Simulation summary

[PBEsol] ReB2-type WB₂ [P6₃/mmc], (101̄0) surface plane, 10.1-Å-thick slab: calculated band gap = 0.00 eV
[HSEsol] α-quartz SiO₂ [P3₂21]: calculated band gap = 7.69 eV [measured: band gap = 8.6 eV (XPS valence edge plus core-level electron energy loss onset)]
[r2SCAN] Ir₈Cu [I4/mmm], (1 0 0) surface plane, 16.2-Å-thick slab: calculated band gap = 0.00 eV
[HSE06] ordered Mg₀.₂₅Hg₀.₂₅Zn₀.₅Te [P3m1], (112̄0) surface plane, 6.6-Å-thick slab: calculated band gap = 2.57 eV
[HSEsol] HfPd₂Au₆, slab cut parallel to the (100) plane, film thickness ~12 Å, plane indexed on the ordered lattice, Ag replacing the outermost Au atoms: calculated band gap = 0.00 eV
[N12] Ni₆In₂N [Fm3̄m], (1 1 1) surface plane, 13.0-Å-thick slab: calculated band gap = 0.00 eV
[PBEsol] ordered Ga₀.₆Al₀.₄P₀.₆Sb₀.₄ [R3m], (112̄0) surface plane, 4.0-Å-thick slab: calculated band gap = 1.67 eV
[HSE12s] MgRh₂Zn₂, slab cut parallel to the (100) plane, film thickness ~14 Å, plane indexed on the ordered lattice, Cd replacing the outermost Zn atoms: calculated band gap = 0.00 eV